Computed values

GeSi2 (Imma)
functional: hybrid DFT (HSE06)
calculated minimum direct energy gap: 1.571 eV

Co3N (P6322)
functional: MS1
calculated E_gap: 0.00 eV

Mg3Zn5S7Se (P3m1)
functional: r2SCAN+SOC
cell volume per atom: 21.1 Å3/atom

BaLaCu2Ge2 (P4mm)
functional: DFT (PBEsol)
N(E) within ~0.2 eV of E_F: 0.455 states/eV per atom
G_H: 26.22 GPa
Young's modulus (Voigt–Reuss–Hill average): 65.46 GPa
C11: 109.0 GPa
C12: 22.64 GPa
C13: 25.74 GPa

Cu2CdGeSSe3 (Cm), at 2 GPa
functional: PET-MAD-S 1.6 (machine-learned potential)
lowest q = 0 optical phonon frequency ν_opt (minus sign if imaginary): 43.35 cm^-1

NiCuP2 (P-3m1)
functional: DFT-LDA
N(E) within ~0.4 eV of E_F: 0.354 states/eV per atom

Ga2AlP2As (Imm2), (010) biaxial strain, ε = +3%
functional: GFN1-xTB (tight binding)
E_strain: 16.12 meV per atom
average in-plane stress (tensile positive): 3.724 GPa

CdIn2PbO6 (R3)
functional: r2SCAN+rVV10
CBM effective mass: 0.16 m_0

ScAl3GeO8 (Cm)
functional: DFT (r2SCAN)
calculated E_gap: 4.23 eV

TiCu3 (Fm-3m)
functional: MS-PBEl
cell volume per atom: 12.6 Å3/atom

LaMgAsO (P4/nmm)
functional: hybrid DFT (HSE06)
cell volume per atom: 20.4 Å3/atom

HfAg (Pmma)
functional: DFT (PBEsol)
formation enthalpy: 0.03 eV atom⁻¹

AuIn (Pm-3m)
functional: r2SCAN+rVV10
calculated E_gap: 0.00 eV
expt.: AuIn (phase not stated): band gap = 0 eV (a metal, no gap)

PdTe (R3m)
functional: r2SCAN+SOC
cell volume per atom: 22.8 Å3/atom
expt.: PdTe (P63/mmc): volume = 21.17 Å³/atom (diffraction)

Na2PdPtP2S8 (Fmmm)
functional: DFT (PBEsol)
calculated E_gap: 0.96 eV

ordered CrS1.5Se0.5 (P3m1), pressurized to 6 GPa
functional: r2SCANh
calculated minimum direct energy gap: 1.087 eV